Calculated properties

formula  space group  system  functional  remark  result  lab value
ordered Zr₀.₅Ti₀.₅Cu  Pmma  -  PET-OMat-S (machine-learned potential)  -  energy of formation -0.1 eV per atom  -
FePtO₃  Cmcm  at 4 GPa  rev-vdW-DF2  -  density of states within about 0.2 eV of the Fermi level 0.640 states/eV per atom; spin polarisation near the Fermi level -99.43 %; largest spin moment on one atom 3.616 μB  -
AgCuO  Cmme  +1.2% uniaxial strain along [001]  DFT (PBE)  doubtful  uniaxial stress, positive in tension -0.006 GPa  -
NBT  C2/m  -  DFT (r2SCAN)  -  shortest distance from Bi to its first shell of neighbours 2.307 Å; longest distance from Bi to its first shell of neighbours 2.369 Å  -
AgCu4Al5  C2/m  +3.6% uniaxial strain along [010]  DFT (r2SCAN)  -  lattice constant a 12.21 Å; lattice constant b 4.208 Å; lattice constant c 6.955 Å; density 5.625 g/cm³; mean distance to the nearest neighbour 2.477 Å; shortest distance from Ag to its first shell of neighbours 2.631 Å  -
FeIrNi₂  Pmm2  +1% uniaxial strain along [010]  DFT (PBE)  -  net moment 1.0 μB per atom  -
HfSnO₄  P4̄m2  -  DFT (r2SCAN)  doubtful: it includes the strain energy of another functional's geometry  energy of formation -2.8 eV per atom  -
InBNP  P3m1  -  DFT (PBEsol)  -  lattice constant a 3.340 Å; lattice constant c 5.677 Å; density 5.167 g/cm³; mean distance to the nearest neighbour 1.815 Å; shortest distance from N to its first shell of neighbours 1.534 Å; longest distance from N to its first shell of neighbours 1.534 Å  -
zircon-type neodymium orthovanadate  -  -  PBE+U  -  lattice constant a 7.436 Å; lattice constant c 6.501 Å  a = 7.331, c = 6.436 Å (powder)
InGaSeS  P3m1  -  r²SCAN+D4  -  mean electron mass 0.16 electron masses  -
L10 PtFe  P4/mmm  at 3 GPa  LDA (VWN)  -  calculated band gap 0.0 eV  -
La5LuO9  P3m1  -  MACE-MPA-0+D3(BJ) (machine-learned potential)  -  elastic constant C11 182.9 GPa; elastic constant C12 136.0 GPa; elastic constant C13 83.28 GPa; elastic constant C33 135.6 GPa; elastic constant C44 61.60 GPa  -
W3ReS2Se6  Pm  -  PBE+D3(BJ)  -  lattice constant a 5.607 Å; lattice constant b 3.218 Å; lattice constant c 12.65 Å; density 9.283 g/cm³; mean distance to the nearest neighbour 2.483 Å; β of the conventional cell 90.02 °  -
CoCuSi₄  R3̄m  +4.5% biaxial strain in the (0001) plane, other dimensions held  DFT (PBEsol)  -  density of states within about 0.2 eV of the Fermi level 0.311 states/eV per atom; energy relative to the unstrained cell 51.48 meV/atom; mean in-plane stress, positive in tension 12.49 GPa  -
CoZn₂O₃  Cm  -  DFT-LDA  -  net moment 0.0 μB per atom  -
Rb4NiCr2O6  C2/m  -  PBE+U  -  energy of formation -1.6 eV per atom  -